First-principles data

## Sr₂TiSnO₆ (space group I4/m)
r²SCAN results
calculated lowest direct bandgap: 3.610 eV

## Sn₄SiGe₅ (space group Imm2), ε_biax = -1.5% in the (001) plane
rev-vdW-DF2 results
D(E) averaged from about 0.2 eV below to about 0.2 eV above E_F: 0.092 states/eV per atom

## In₂GaAl₂P₅ (space group R3m)
SCAN results
calculated band gap: 1.44 eV

## WTi2VS8 (space group Cmm2)
GGA-PBEsol results
enthalpy of formation: -0.94 eV/atom

## MgZnO₂ (space group P4/mmm), -2.4% strain along [110], no Poisson relaxation
HSE06@PBE results
calculated lowest direct bandgap: 4.414 eV
measured: MgZnO2 (alloy, P63mc): band gap 4.5 eV (film)

## GaAlP₂ (space group Cm), +1.2% axial strain in the [010] direction
r²SCAN results
lattice constant a: 14.30 Å
unit-cell edge length b: 3.900 Å
c-axis lattice parameter: 9.178 Å
calculated density: 3.212 g/cc
average nearest-neighbor distance: 2.364 Å
min. Al–1NN distance: 2.360 Å

## O3-NaRhO₂, (0001)-plane biaxial strain: +3%, cell clamped out of plane
GGA-PBEsol results
conduction-band effective mass: 0.92 m₀

## SiGe (space group P3m1)
GGA-PBEsol results
average volume per atom: 21.5 Å3/atom

## Sb₄S₃Te₃ (space group C2/m), ε_biax = +2% in the (001) plane
r²SCAN+D4 results
strain energy E_s: 3.981 meV/atom
mean in-plane normal stress in the tension-positive convention: 1.033 GPa

## MgCdS₂O₈ (space group Amm2)
GGA-PBEsol results
calculated density: 3.849 g/cc
average nearest-neighbor distance: 1.588 Å
lattice constant a: 6.546 Å
unit-cell edge length b: 6.545 Å
c-axis lattice parameter: 6.622 Å
mean distance d_avg of the 8 nearest atoms from the Mg site: 2.364 Å

## Mg₁₀TlGa (space group C2)
GGA-PBE results
lattice constant a: 10.80 Å
unit-cell edge length b: 5.512 Å
c-axis lattice parameter: 9.547 Å
calculated density: 3.186 g/cc
average nearest-neighbor distance: 3.092 Å
angle β between the conventional lattice vectors a and c: 108.5 °

## Ga₂AlN₃ (space group P3m1), under 12 GPa
GLLB-SC results
hole effective mass m_h* harmonically averaged over directions: 0.685 m₀

## In₂Ga₂P₃Sb (space group Amm2), -1.6% axial strain in the [100] direction
GGA-PBE results
first-shell P bond distance (max.): 2.594 Å
average Poisson strain: 0.386 %

## W₄S₃Se₅ (space group P3m1), P3m1 atomic arrangement with 15% mixed pairs
PBE+D3(BJ) results
enthalpy of formation: -0.69 eV/atom

## ReNbS2Te2, sheet
PW91 results
remark: doubtful
electron affinity χ: 3.60 eV

## Si₂CGe (space group P4̄m2), ε_biax = -1% in the (001) plane
GGA-PBE results
average volume per atom: 15.2 Å3/atom